With SevenNet-l3i5 (machine-learned potential), we obtain for Sr2PtO4 in Cmmm (remark: without LO-TO splitting) a highest-frequency Γ mode without LO–TO splitting of 462 cm^-1. With HISS, we obtain for Zr3Sn in Pm-3m (remark: without LO-TO splitting) a highest-frequency Γ mode without LO–TO splitting of 179 cm^-1. With PET-MAD-S 1.6+D3(BJ) (machine-learned potential), we obtain for CsNaSeF6 in P312 (remark: without LO-TO splitting) a highest-frequency Γ mode without LO–TO splitting of 498 cm^-1. With r²SCAN, we obtain for LuCuO2 in P63/mmc ((10-10) in-plane biaxial strain of -1%) (remark: without LO-TO splitting) a highest-frequency Γ mode without LO–TO splitting of 763 cm^-1. Calculations on Ag2HgGeSSe3 in Cm with r²SCAN (remark: without LO-TO splitting) yield a highest-frequency Γ mode without LO–TO splitting of 354 cm^-1. Calculations on W3Ta in Pmm2 with PBEsol (remark: without LO-TO splitting) yield a highest-frequency Γ mode without LO–TO splitting of 245 cm^-1. With PBEsol, we obtain for Cd2Zn2S3Se in Cmm2 (+2.4% uniaxial strain along [010]) (remark: without LO-TO splitting) a highest-frequency Γ mode without LO–TO splitting of 290 cm^-1. With HSE06, we obtain for ZrGaCd2 in I4/mmm (remark: without LO-TO splitting) a highest-frequency Γ mode without LO–TO splitting of 193 cm^-1. Calculations on InGaSe2I2 in Cm ((010) in-plane biaxial strain of +1.5%) with PET-OMat-S+D3(BJ) (machine-learned potential) (remark: without LO-TO splitting) yield a highest-frequency Γ mode without LO–TO splitting of 252 cm^-1. Calculations on SiC in P3m1 (+3% biaxial strain in the (11-20) plane, other dimensions held) with HSE06 (remark: without LO-TO splitting) yield a highest-frequency Γ mode without LO–TO splitting of 890 cm^-1. Experimentally, unstrained SiC (3C (zinc blende), F-43m) has a highest zone-centre phonon of 797.5 cm⁻¹ (292 K, FTIR reflectance). Calculations on Cd2SnPbGe2P2As2 in P1 with MACE-MPA-0 (machine-learned potential) (remark: without LO-TO splitting) yield a highest-frequency Γ mode without LO–TO splitting of 284 cm^-1. Calculations on VClBr3 in Pmn21 with rVV10 (remark: without LO-TO splitting) yield a highest-frequency Γ mode without LO–TO splitting of 445 cm^-1. Calculations on NbCoPb in F-43m with r²SCAN (remark: without LO-TO splitting) yield a highest-frequency Γ mode without LO–TO splitting of 239 cm^-1. With HISS, we obtain for MnIrCoPb in F-43m (P = 12 GPa) (remark: without LO-TO splitting) a highest-frequency Γ mode without LO–TO splitting of 233 cm^-1. With HISS, we obtain for HfGa2Al3 in P-4m2 (remark: without LO-TO splitting) a highest-frequency Γ mode without LO–TO splitting of 350 cm^-1. Calculations on Hf3Si2 in P4/mbm with PBEsol (remark: without LO-TO splitting) yield a highest-frequency Γ mode without LO–TO splitting of 420 cm^-1. With HISS, we obtain for BaMgAu2Sn in I-4m2 (remark: without LO-TO splitting) a highest-frequency Γ mode without LO–TO splitting of 197 cm^-1. With PBEsol, we obtain for MgP2 in Pna21 (remark: without LO-TO splitting) a highest-frequency Γ mode without LO–TO splitting of 463 cm^-1. Calculations on Au3CuAg2 in C2/m with EAM (force field) (remark: without LO-TO splitting) yield a highest-frequency Γ mode without LO–TO splitting of 167 cm^-1. Calculations on VCr3B2 in Fmm2 (uniaxial strain ∥ [001]: +1.6%) with HSE06 (remark: without LO-TO splitting) yield a highest-frequency Γ mode without LO–TO splitting of 709 cm^-1. Calculations on CsBi2F7 in Cmmm (-0.75% uniaxial strain along [001]) with PBEsol (remark: without LO-TO splitting) yield a highest-frequency Γ mode without LO–TO splitting of 442 cm^-1. With PBEsol, we obtain for GeSi5C6 in Pmm2 (remark: without LO-TO splitting) a highest-frequency Γ mode without LO–TO splitting of 892 cm^-1. With HSE06, we obtain for SrHSBr in P63mc (remark: without LO-TO splitting) a highest-frequency Γ mode without LO–TO splitting of 2725 cm^-1. With PET-OMAD-S (machine-learned potential), we obtain for MgZr3N in Pmmm (-3.6% [100] uniaxial strain, lateral dimensions fixed) (remark: without LO-TO splitting) a highest-frequency Γ mode without LO–TO splitting of 607 cm^-1.